DFT (LDA) predicts that Cd<sub>8</sub>S<sub>3</sub>Se<sub>5</sub> (R3m) has an atomic volume of 26 Å3/atom. PET-OMat-S (machine-learned potential) predicts that Sc3InAlN5 (R3m) has an atomic volume of 11 Å3/atom. DFT-r2SCAN predicts that TiSiN<sub>2</sub>O (Cc) has an atomic volume of 14 Å3/atom. DFT-PBE gives HfTi3O8 (P2/m) an atomic volume of 11 Å3/atom. MS2 predicts that platinum monosilicide (PtSi) (P4/nmm) has an atomic volume of 14 Å3/atom. When PtSi (Pnma) is measured, the volume is 14.79 Å³/atom (diffraction). PET-OMAD-S (machine-learned potential) gives β-Si3N4 (P63/m) (-0.8% biaxial strain in the (0001) plane) an atomic volume of 10 Å3/atom. In the lab, unstrained Si3N4 (P63/m) shows a volume of 10.39 Å³/atom (200 K, diffraction). DFT-PBEsol gives LaAu (Cmcm) an atomic volume of 27 Å3/atom. DFT-PBEsol gives B2 rubidium bromide (under uniaxial strain of +1.5% in the [110] direction) an atomic volume of 34 Å3/atom. When unstrained RbBr (Fm-3m) is measured, the volume is 40.65 Å³/atom (diffraction).